Simulation summary

- Pb2SnS2Se (space group P3m1), (11-20) surface, 6.4 Å film: DFT (PBE) electron affinity 3.84 eV
- Ga₂AlAs₃ (space group P3m1, trigonal), (112̄0) facet, film 6.1 angstroms in thickness: r2SCAN meta-GGA electron affinity 4.80 eV
- indium monoselenide (InSe) (space group R3m, rhombohedral), sheet, layer count 3: rSCAN electron affinity 4.60 eV [experimental value: InSe (layered, R3m): electron affinity 4.45 eV (few layers)]
- zirconium triselenide (ZrSe₃) (space group P2₁/m, monoclinic), sheet, 1L nanosheet: optB86b-vdW electron affinity 5.08 eV